First-principles data

Ta2W2Co in I4/mmm was studied in r2SCAN meta-GGA (remark: not the ground state), where its transverse elastic wave velocity in the polycrystal equals 2.530 km s⁻¹ and its Debye temperature from elastic constants equals 335.8 K.
Within PET-OMat-S (machine-learned potential), TiMnFe2Ir2Al2 in Fmm2 is found to have a transverse elastic wave velocity in the polycrystal of 3.179 km s⁻¹ and a Debye temperature from elastic constants of 448.2 K.
MgMnRu4Ga2 in Immm was studied in PET-OMat-S (machine-learned potential), where its transverse elastic wave velocity in the polycrystal equals 3.016 km s⁻¹ and its Debye temperature from elastic constants equals 416.1 K.
ScYSe3 in P21/m was studied in HSE06 hybrid DFT, where its transverse elastic wave velocity in the polycrystal equals 2.166 km s⁻¹ and its Debye temperature from elastic constants equals 238.7 K.
Na2MnS2 in Ibam was studied in r2SCAN meta-GGA (remark: not the ground state), where its transverse elastic wave velocity in the polycrystal equals 2.366 km s⁻¹ and its Debye temperature from elastic constants equals 281.6 K.
Within r2SCAN meta-GGA, Co4CuIn3 in P4/mmm is found to have a transverse elastic wave velocity in the polycrystal of 2.447 km s⁻¹ and a Debye temperature from elastic constants of 335.3 K.
Within DFT-LDA, LaRuMnSi2 in I-4m2 (remark: doubtful) is found to have a transverse elastic wave velocity in the polycrystal of 2.990 km s⁻¹ and a Debye temperature from elastic constants of 389.9 K.
MnNi6Cu in P4/mmm was studied in GGA-PBEsol, where its transverse elastic wave velocity in the polycrystal equals 3.283 km s⁻¹ and its Debye temperature from elastic constants equals 495.4 K.
MnRh2Cd4 in P4/mmm was studied in GGA-PBEsol, where its transverse elastic wave velocity in the polycrystal equals 1.817 km s⁻¹ and its Debye temperature from elastic constants equals 233.1 K.
Within BEEF-vdW, SeO2 in Fm-3m is found to have a transverse elastic wave velocity in the polycrystal of 2.964 km s⁻¹ and a Debye temperature from elastic constants of 444.2 K.
ordered Sr0.5Ca0.5AgO2 in C2/c was studied in SevenNet-0+D3(BJ) (machine-learned potential), where its transverse elastic wave velocity in the polycrystal equals 2.442 km s⁻¹ and its Debye temperature from elastic constants equals 335.6 K.
Ti2WCr3 in P4/mmm was studied in GGA-PBEsol, where its transverse elastic wave velocity in the polycrystal equals 2.789 km s⁻¹ and its Debye temperature from elastic constants equals 392.0 K.
Within r2SCAN meta-GGA, TiIrGe in P-62m is found to have a transverse elastic wave velocity in the polycrystal of 2.837 km s⁻¹ and a Debye temperature from elastic constants of 381.3 K. Measurements on TiIrGe (Pnma) find a Debye temperature of 399 K (polycrystal, calorimetric, T^3 term of low-temperature specific heat).
Within GGA-PBEsol, Be4HgTe5 in I-4m2 is found to have a transverse elastic wave velocity in the polycrystal of 2.303 km s⁻¹ and a Debye temperature from elastic constants of 263.1 K.
Within GGA-PBEsol, Mg3Nb2O8 in C2/m is found to have a transverse elastic wave velocity in the polycrystal of 3.577 km s⁻¹ and a Debye temperature from elastic constants of 523.0 K.
zinc-blende TiC in F-43m was studied in GGA-PBEsol, where its transverse elastic wave velocity in the polycrystal equals 2.962 km s⁻¹ and its Debye temperature from elastic constants equals 426.6 K. Experiment gives TiC (Fm-3m) a transverse speed of sound of 6.1 km/s (ceramic, 96% dense, pulse-echo ultrasonic) and a Debye temperature of 935 K (single crystal, 295 K, from elastic constants, ultrasonic coherent pulse/cw velocities along [110]).